DFT results

La2AsTe (P4/mmm), (110) surface, 15.6 Å film | AM05 | E_vac − E_F: 2.72 eV
Ba2SrCa (P4mm), (110) surface, 13.5 Å film | HISS+SOC | E_vac − E_F: 2.58 eV
Cd4SSe3 (Amm2), neutral S-on-Se antisite (site 1 of 2), 32-atom cell, from the pure elements | HSE06 hybrid DFT (remark: doubtful: it includes the strain energy of another functional's geometry) | defect formation enthalpy ΔH_f: -0.02 eV
Fe5Ga (Cmmm), (100) facet, 3.9 Å thick layer | r2SCAN meta-GGA | net magnetization: 2.31 μ_B/atom
CZr2 (P-3m1) | HISS | electronic DOS in a window of about ±0.4 eV centered on the Fermi energy: 0.526 states/eV per atom
ordered AlP0.125As0.75Sb0.125 (Pmm2), Te substituting for Sb (Te_Sb), 1 in every 4 substituted | HSE06 hybrid DFT (remark: doubtful: it includes the strain energy of another functional's geometry) | substitutional energy: 0.31 eV
YSc2Pd4Zn (R-3m) | HISS | theoretical bandgap: 0.00 eV
Ca2PdPt2Sr2 (R3m) | r2SCAN meta-GGA | cell volume per atom: 26.1 Å^3/atom
ordered Mg1.5Cd0.5SnO4 (Pm) | SevenNet-l3i5 (machine-learned potential) | bulk modulus B: 117 GPa
Al2CuNiRu2 (P4mm), neutral missing Ru atom (v_Ru) (next to 8 Al, 1 Ni and 5 Ru), supercell of 24 atoms | DFT-LDA | electronic DOS in a window of about ±0.4 eV centered on the Fermi energy: 0.857 states/eV per atom
Ag6AlAu2 (Immm) | vdW-DF2 | formation energy from the elements: -0.06 eV atom⁻¹
Fe2NiPt (I4/mmm) | PBEsol+SOC | net magnetization: 1.62 μ_B/atom
AgAu2Y3 (P4/mmm) | r2SCAN meta-GGA | electronic DOS in a window of about ±0.4 eV centered on the Fermi energy: 0.626 states/eV per atom
Co5Pt2 (C2/m), (100) facet, 8.0 Å thick layer | HSE06 hybrid DFT | theoretical bandgap: 0.00 eV
BiO3Y (R-3), (0001) facet, 4.9 Å thick layer | HSE06 hybrid DFT | theoretical direct band gap: 2.765 eV; vs observed: BiO3Y (defective fluorite-type cubic, Fm-3m): smallest direct gap 3.6 eV (film, spectroscopic ellipsometry and optical transmission)
Cu3In (P63/mmc), Sn substituting for In (Sn_In), 1 in every 6 substituted | DFT (PBEsol) | substitutional energy: -0.09 eV